[EAM (force field)] Au3Ag4 (space group Immm): bulk modulus = 129 GPa
[LAK] RhPtAgAl (space group F-43m): DOS within ~0.2 eV of EF = 0.580 states/eV per atom, mean Fermi speed = 4.584 10⁵ m/s
[HSE06 hybrid DFT] cubic LaMn7O12, under 8 GPa: max. atomic spin moment ms = 3.928 Bohr magnetons; vs expt.: LaMn7O12 (monoclinic quadruple perovskite I2/m, C2/m) at ambient pressure: ordered moment = 3.86 μB (for Mn, 1.5 K, neutron powder diffraction)
[r2SCAN meta-GGA] Ag6AsPS6 (space group R3), under 0.5 GPa: electron band mass = 0.47 mₑ